Computed values

InSb by DFT-LDA => volume per atom 34 Å3/atom; vs expt.: volume = 33.98 Å³/atom (diffraction)
SrCaF$_{4}$ (space group P4/mmm, tetragonal) by PW91 => calculated largest E$_{g}$ near the Fermi energy 7.097 eV, calculated E$_{gap}$ (HOMO-LUMO) 7.097 eV
cubic BAs (110) surface, 15.3 Å film by GGA-PBE => IP 5.1 eV
NbWSe4 (space group Cm) by PBE+D3(BJ) => average DOS within approximately ±0.2 eV of the Fermi level 0.497 states/eV per atom
GeSe$_{2}$ (space group P$\bar{3}$m1, trigonal), sheet, 4 layers by r²SCAN (remark: doubtful) => workfunction 5.8 eV
LiBi (110) surface (space group P4/mmm, tetragonal), 9.4 Å film by optB86b-vdW (remark: doubtful) => average DOS within approximately ±0.2 eV of the Fermi level 0.473 states/eV per atom
dhcp Co (10$\bar{1}$0) surface (space group P6$_{3}$/mmc, hexagonal), 6.5 Å film by GGA-PBE => net magnetization 1.7 μB per atom
Ge$_{2}$SiH, sheet by WC => IP 4.6 eV
MgFeClI$_{3}$, sheet by GGA-PBE => net magnetization 0.7 μB per atom
rutile GeO2 (space group P42/mnm), (101) surface, 4.8 Å film by TPSS => calculated min. direct gap 3.559 eV; vs expt.: bulk GeO2 (rutile, P42/mnm): band gap = 4.68 eV
WMoS4, sheet by HSE => IP 6.3 eV
Ga6N3P2As (space group P1), neutral Ga vacancy (site 1 of 6), 24-atom cell, from the pure elements by GGA-PBEsol => ΔE$_{f}$ 1.7 eV
Th$_{2}$Al (101) surface (space group I4/mcm, tetragonal), 9.0 Å film by MACE-MPA-0 (machine-learned potential) => E$_{surf}$ 1.1 J m⁻²
AuAg$_{3}$ (space group Cmmm, orthorhombic) by AM05 (remark: doubtful) => average DOS within approximately ±0.4 eV of the Fermi level 0.246 states/eV per atom
In$_{2}$TeS (110) surface (space group Pmn2$_{1}$, orthorhombic), 7.8 Å film by TPSS (remark: doubtful: it includes the strain energy of another functional's geometry) => E$_{surf}$ 0.1 J m⁻²
TiGeO$_{4}$ (space group Cmmm, orthorhombic) by HSE => calculated electronic band gap 2.8 eV
CoNiB2 (space group Amm2), (010) surface, 5.8 Å film by DFT-LDA => average DOS within approximately ±0.2 eV of the Fermi level 0.695 states/eV per atom
In4AlP2As3 (space group Cm) by r2SCAN+D3(BJ) => calculated electronic band gap 0.8 eV
LiCuO (space group I4/mmm) by GGA-PBE => volume per atom 12 Å3/atom; vs expt.: volume = 11.50 Å³/atom (diffraction)
rock-salt KCl (space group Fm-3m), (110) surface, 11.0 Å film by GGA-PBEsol => calculated electronic band gap 4.4 eV; vs expt.: bulk KCl (Fm-3m): band gap = 8.5 eV
TiNbO$_{4}$ (010) surface (space group Cmmm, orthorhombic), 6.8 Å film by GGA-PBE => average DOS within approximately ±0.2 eV of the Fermi level 0.700 states/eV per atom
tetragonal CsReO$_{4}$ (space group I4$_{1}$/amd, tetragonal) by SCAN (remark: doubtful: it includes the strain energy of another functional's geometry) => formation enthalpy -2.0 eV/atom; vs expt.: CsReO4 (Pnma): formation enthalpy = -1076 kJ/mol (298 K)
tetragonal BaTiO3 (space group P4mm), neutral Ba vacancy, 30-atom cell by AM05 (remark: doubtful: the moment doesn't fit the electron count, so bands are partly filled on this k-mesh) => total spin magnetic moment of the cell 0.503 Bohr magnetons, maximum local spin moment 0.051 Bohr magnetons
InGaAlN$_{3}$ (space group Cm, monoclinic) by HSE06@PBE => calculated min. direct gap 2.428 eV
alpha-LiGaO2 (space group R-3m), F substituting for O, 1 in 14 by WC (remark: doubtful: it includes the strain energy of another functional's geometry) => substitution energy 1.5 eV
TiHf$_{2}$Si$_{6}$ (space group C222, orthorhombic), neutral Si-on-Ti antisite defect, 36-atom cell by GGA-PBEsol => average DOS within approximately ±0.4 eV of the Fermi level 0.356 states/eV per atom
B-Ta$_{2}$O$_{5}$ (001) surface (space group C2/c, monoclinic), 5.4 Å film by GGA-PBEsol => E$_{surf}$ 1.7 J m⁻²
NaO$_{2}$, (010) film, about 8 Å thick, with N for the outermost O by revPBE+D3(BJ) (remark: doubtful: the cell isn't fully relaxed) => average DOS within approximately ±0.2 eV of the Fermi level 1.050 states/eV per atom
PdSe2 (space group Pa-3), (001) surface, 6.2 Å film by GGA-PBE => average nearest-neighbor distance ⟨d$_{NN}$⟩ 2.489 Å, z$_{max}$ − z$_{min}$ of the slab's atomic positions 4.830 Å, minimum distance between any two atoms 2.457 Å
SiSn (space group P-6m2), (0001) surface, 7.0 Å film, hydrogen-capped by GGA-PBEsol => EA 4.0 eV
Ga$_{2}$Al$_{2}$AsSb$_{3}$ (space group Cm, monoclinic) by PET-OMat-S (machine-learned potential) => B$_{0}$ 50 GPa
Ge$_{5}$SiN$_{8}$ (space group Pm, monoclinic) by GGA-PBEsol => lattice constant a 7.973 Å, cell length b 3.054 Å, length of lattice vector c 7.989 Å